First-principles data

crystal  space group  case  functional  remark  result  experiment
KSrH3  Pm-3m  -  PET-OMat-S (machine-learned potential)  without LO-TO splitting  ω_max(Γ) 1244 1/cm  -
Ge2Si  Fm-3m  -  LDA  -  volume 18.8 Å3/atom  -
tetragonal In2NSb  P-4m2  P = 3 GPa  r²SCAN  -  mean density of states in a window of roughly ±0.2 eV centred on EF 0.378 states/eV per atom; ⟨vF⟩ 4.778 10⁵ m/s  -
tetragonal IrRhAl2  P4/mmm  +1% biaxial strain parallel to (001)  PBEsol  -  volume 13.4 Å3/atom  -
monoclinic Zn4S3Te  Cm  -1% biaxial strain parallel to (001)  SevenNet-0 (machine-learned potential)  -  energy relative to the unstrained structure 1.182 meV per atom; mean in-plane normal stress in the tension-positive convention -0.842 GPa  -
CaCu5-type LaCo5  P6/mmm  -0.5% [1-100] uniaxial strain  MACE-MPA-0 (machine-learned potential)  -  volume 14.6 Å3/atom  unstrained LaCo5 (P6/mmm): volume 14.96 Å³/atom (diffraction)
rhombohedral Nb7Co6  R-3m  -  PBE  -  cell length a 4.973 Å; lattice constant c 26.07 Å; calculated density 8.958 g/cm^3; average nearest-neighbor distance 2.544 Å; minimum first-shell distance around Co 2.426 Å; distance from cobalt to the furthest atom in its first coordination sphere 3.009 Å  -
monoclinic In2GaAl3N6  Cm  under biaxial strain of +1.5% in the (001) plane, other dimensions fixed  PBE+D3  -  CBM effective mass 0.17 m0  -
tetragonal CdSn3O4  P4mm  -  LDA  -  mean density of states in a window of roughly ±0.2 eV centred on EF 0.077 states/eV per atom  -
tetragonal PbTiO3  P4mm  -  PBE  -  volume 14.0 Å3/atom  volume 12.63 Å³/atom (diffraction)
monoclinic CoNi2Al3  P2/m  -  PBEsol  -  formation energy -0.65 eV atom⁻¹  -
WMoTe4  -  sheet, +1.6% equibiaxial in-plane strain  LDA  -  ionisation energy 5.11 eV  -